Task: estimate the DFT-r2SCAN result for CsVCl3 (P63/mmc) (+0.5% biaxial strain in the (0001) plane) (remark: doubtful: the run may have ended in a false, metastable or unconverged electronic or spin state).
Answer: lattice constant a 7.376 Å, unit cell dimension c 5.762 Å, calculated density 3.551 g/cm³, average distance from each atom to its closest neighbor 2.702 Å, shortest Cl–neighbor distance in the first coordination shell 2.462 Å and first-shell Cl bond distance (max.) 2.462 Å
In the lab, unstrained CsVCl3 (P63/mmc) shows a = 7.228, c = 6.03 Å (diffraction).

Q: What does DFT-PBEsol give for Hg2MgSTe2 (I-4m2)?
A: The lowest ω_opt(Γ) (< 0 if imaginary) is 22.48 cm⁻¹.

Q: What does PET-OMAD-S (machine-learned potential) give for Ga5Al3NSb7 (Pmm2) (remark: without LO-TO splitting)?
A: The highest phonon wavenumber at q = 0 (without LO–TO splitting) is 484 cm⁻¹.

Task: estimate the vdW-DF-cx result for MnF3 (No. 221) (spins alternating (111) planes).
Answer: electronic DOS in a window of about ±0.4 eV centered on the Fermi energy 0.546 states/eV per atom and maximum site-projected spin moment 3.335 μB
Experimentally, MnF3 (monoclinic, C2/c) has an ordered moment of 4 μB (for Mn, 4.2 K).